Computed values

formula, symmetry, system, functional, remark, result, measured
rhombohedral KNbO3, R3m, at 6 GPa, PW91, without LO-TO splitting, highest optical phonon frequency at Γ 568 cm-1, KNbO3 (R3m) at ambient pressure: highest zone-centre phonon = 600 cm⁻¹ (A1(TO) frequency)
TaWO5, Amm2, -, DFT (r2SCAN), doubtful: it includes the strain energy of another functional's geometry, formation energy from the elements -2.60 eV/atom, -
Bi2FeGaO6, R3, -, MACE-MPA-0 (machine-learned potential), without LO-TO splitting, highest optical phonon frequency at Γ 598 cm-1, -
body-centered tetragonal zinc oxide, -, [100] axis strained uniaxially by -1.5%, PET-OMat-S (machine-learned potential), -, cell volume per atom 12.9 Å3/atom, unstrained ZnO (P63mc): volume = 11.80 Å³/atom (diffraction)
MnZnCl2Br2, C2/m, in the unit cell of MnNiCl2Br2, DFT-PBE, -, largest atomic spin magnetic moment 4.311 Bohr magnetons, -
Mg2CdZn5S8, R3m, -, PET-OMat-S (machine-learned potential), -, formation energy from the elements -0.93 eV/atom, -
Tl6Sb5Bi, P-4m2, -, DFT-PBE, without LO-TO splitting, highest optical phonon frequency at Γ 130 cm-1, -
L12 Cu3Al, Pm-3m, -, DFT-PBEsol, -, "near-Fermi-level density of states (DOS, window half-width ≈ 0.2 eV) 0.306 states/eV per atom; mean magnitude of the group velocity on the Fermi surface 10.22 10⁵ m/s; relative energy E_rel (reference: Pmmm structure) -37.98 meV atom⁻¹", -
1T-RhTe2, P-3m1, -, rev-vdW-DF2, -, formation energy from the elements -0.38 eV/atom, -
lead metastannate (PbSnO3), P4mm, -, DFT-PBEsol, -, lowest optical phonon frequency at Γ (imaginary shown as negative) -63.25 cm-1, -
Hf2TiC2O, I4/mmm, -, SevenNet-0 (machine-learned potential), without LO-TO splitting, highest optical phonon frequency at Γ 594 cm-1, -
14H-SiC, P3m1, -0.8% uniaxial strain along [1-100], DFT (r2SCAN), -, cell volume per atom 10.3 Å3/atom, unstrained SiC (P3m1): volume = 10.35 Å³/atom (diffraction)
Zn2PBr, -, "atomically thin sheet, uniaxial strain εxx = +0.75%, x ∥ shortest lattice vector", PBEsol+D3, -, computed bandgap 0.53 eV, -
thulium phosphide (TmP), Fm-3m, -, DFT-PBEsol, not the ground state, "near-Fermi-level density of states (DOS, window half-width ≈ 0.2 eV) 4.438 states/eV per atom; mean magnitude of the group velocity on the Fermi surface 0.800 10⁵ m/s; DOS spin polarization near EF -89.21 %; largest atomic spin magnetic moment 1.543 Bohr magnetons", -
TiO2(B), C2/m, -, DFT-PBE, without LO-TO splitting, highest optical phonon frequency at Γ 815 cm-1, "TiO2 (C2/m): highest zone-centre phonon = 857 cm⁻¹ (nanostructure, Raman spectroscopy)"
WMo, Cmmm, "(100) biaxial strain, ε = +2.4%", DFT (LDA), -, "near-Fermi-level density of states (DOS, window half-width ≈ 0.2 eV) 0.564 states/eV per atom; mean magnitude of the group velocity on the Fermi surface 7.542 10⁵ m/s; total energy per atom referenced to zero strain 29.25 meV atom⁻¹; average in-plane normal stress (+ tensile, − compressive) 12.99 GPa", -
Sc2CuZnSi4, P-4m2, -, DFT-PBE, doubtful: it includes the strain energy of another functional's geometry, formation energy from the elements -0.39 eV/atom, -
KSb2, Fd-3m, -, DFT-PBEsol, -, unit-cell edge length a 9.104 Å; density 4.976 g/cm^3; mean NN distance 3.404 Å, -
chalcopyrite CdSnAs2, I-42d, -, SevenNet-l3i5 (machine-learned potential), -, Hill-averaged shear modulus GH 16.24 GPa; Young's modulus (Voigt–Reuss–Hill average) 43.78 GPa; C11 64.73 GPa; C12 40.71 GPa; C13 39.55 GPa; C33 62.53 GPa, Young's modulus = 75 GPa
LaYAl2O6, I-42m, 1.5 GPa, SCAN, -, computed bandgap 4.19 eV, -
AsNbS4, Cm, -, r²SCAN+D3(BJ), -, cell volume per atom 20.9 Å3/atom, -
Mg2PbP2, P-4m2, -, PET-MAD-S 1.6 (machine-learned potential), -, lowest optical phonon frequency at Γ (imaginary shown as negative) 79.74 cm-1, -
InZnAlO4, R3m, -, DFT-PBEsol, -, density 5.450 g/cm^3; mean NN distance 1.971 Å; unit-cell edge length a 3.279 Å; average nearest-neighbor distance at the 3-coordinate In site 1.954 Å, -
CoMoS2Se2, Cm, -, DFT (LDA), -, cell volume per atom 17.3 Å3/atom, -